Calculations on the matlockite-type BaFCl (100) surface (11.1 Å thin film) with HSE06@PBE yield an electron affinity of 0.98 eV.

Calculations on the γ-TiCu (100) surface (space group P4/nmm) (6.3 Å thin film) with PET-MAD-S 1.6 (machine-learned potential) yield a surface energy of 2.35 J/m2.

Experiment gives ZrGeO4 (I41/a) a volume of 10.41 Å³/atom (diffraction). With rigid-ion Morse (force field), we obtain for ZrGeO₄ (space group Cmmm) a volume of 11.1 Å³/atom.

In the lab, Te (A8, P3121) shows a work function of 4.73 eV (thermionic). Calculations on the Te (001) surface (space group Pm3̄m) (19.2 Å thin film) with PBEsol yield a work function of 4.72 eV.

With HSE06, we obtain for ordered Mg₀.₅Zn₀.₅Te (space group Pmn2₁) a calculated smallest direct gap of 2.466 eV.

Calculations on the ordered W₀.₅Mo₀.₅ (010) surface (space group Imma) (8.9 Å thin film) with PBE yield a calculated band gap of 0.00 eV.

Calculations on post-perovskite CaIrO₃ with PBEsol yield a density of states within about 0.4 eV of the Fermi level of 0.521 states/eV per atom, a spin polarisation near the Fermi level of -8.72 % and a largest spin moment on one atom of 0.250 μB.

With PBE, we obtain for the (11-20) surface of AlInN2 (space group R3m) (4.9 Å film) an electron affinity of 4.33 eV.

With PBE+D3(BJ), we obtain for K₄Sb₃ (space group Cmcm) a volume of 38.9 Å³/atom.

With PBE, we obtain for the hcp Ni (101̄0) surface (space group P6₃/mmc) (8.6 Å thin film) a mean distance to the nearest neighbour of 2.435 Å, a distance between the film's outermost nuclei of 6.926 Å and a shortest distance between two atoms of 2.411 Å.

Calculations on ordered ScGa₀.₅Al₀.₅O₃ (space group R3) with PBE yield an electron effective mass of 0.77 m_e.

Calculations on a sheet of AlB3P4 (space group C2/m) (2 layers) with rVV10 yield an ionization potential of 5.23 eV.

With SevenNet-0 (machine-learned potential), we obtain for the zincblende Sn₀.₅Ge₀.₅ (110) surface (11.0 Å thick hydrogen-passivated film) a surface energy relative to the bulk and H2 molecules of 0.206 J/m².

With PBE+D3(BJ), we obtain for Au₃Cu₃Sn₂ (space group Amm2) a density of states within about 0.4 eV of the Fermi level of 0.275 states/eV per atom.

With PW91, we obtain for the ordered Sc₀.₅Al₀.₅N (010) surface (space group C2/m) (4.5 Å thin film) an electron affinity of 3.44 eV.

Calculations on ZrAsPS₆ (space group Pm) with PBE yield an electron effective mass of 0.75 m_e.

Calculations on boron-site silicon (SiB) in RbNa₂BO₃ (space group Pmmn) (on 1 of 4 sublattice sites) with PBE yield a net spin moment of the cell of 1 μB and a largest spin moment on one atom of 0.145 μB.

With r2SCAN, we obtain for ordered Ga₀.₂₅Al₀.₇₅P₀.₂₅Sb₀.₇₅ (space group Cm) an electron effective mass of 0.13 m_e.

Calculations on a neutral sulfur antisite on the molybdenum site (S(Mo)) in MoVS₂Se₂ (space group P6̄m2) (24-atom host supercell, chemical potentials taken from the elemental phases) with MACE-MPA-0 (machine-learned potential) (remark: doubtful: it includes the strain energy of another functional's geometry) yield a formation energy of 5.36 eV.

Calculations on a neutral interstitial oxygen atom (Oᵢ) in Be₃CS (space group P3m1) (biaxial ε∥ = -1.2%, (0001) plane in the ordered lattice's basis, cell size 35 atoms, μi at pure-element values) with rSCAN (remark: doubtful: it includes the strain energy of another functional's geometry) yield a formation energy of -1.29 eV.

Calculations on a (010) film of TiAl₂ (about 12 Å thick, with cobalt in place of the outermost aluminum) with PBEsol yield a work function of 3.90 eV.

With PBE0+D3(BJ)-ATM, we obtain for a sheet of ordered AlTe₀.₂₅Se₀.₂₅S₀.₅ (remark: doubtful) an ionization potential of 6.29 eV.

With PBE, we obtain for WVO4 (space group Cmmm) a lattice constant a of 6.640 Å, a lattice constant b of 6.848 Å, a lattice constant c of 2.857 Å, a density of 7.638 g/cm³, a mean distance to the nearest neighbour of 1.965 Å and a shortest distance between two atoms of 1.943 Å.

Calculations on a sheet of As₄P₃Br₃ (space group Cm) (1L) with PBE+D3(BJ) yield a formation energy of -0.02 eV/atom.